Benchmark for ternesite (Ca5Si2O8(SO4))

### Density
| source | value | notes |
|---|---|---|
| measured | 2.94 g/cm³ | ternesite, orthorhombic |
| measured | 2.97 g/cm³ | ternesite, orthorhombic, calculated from lattice parameters, X-ray |
| measured | 2.95 g/cm³ | silicocarnotite type, single crystal, measured density |
| r²SCAN | 2.99 g/cm³ | calculated |

### Volume
| source | value | notes |
|---|---|---|
| measured | 13.44 Å³/atom | diffraction |
| r²SCAN | 13.34 Å³/atom | calculated |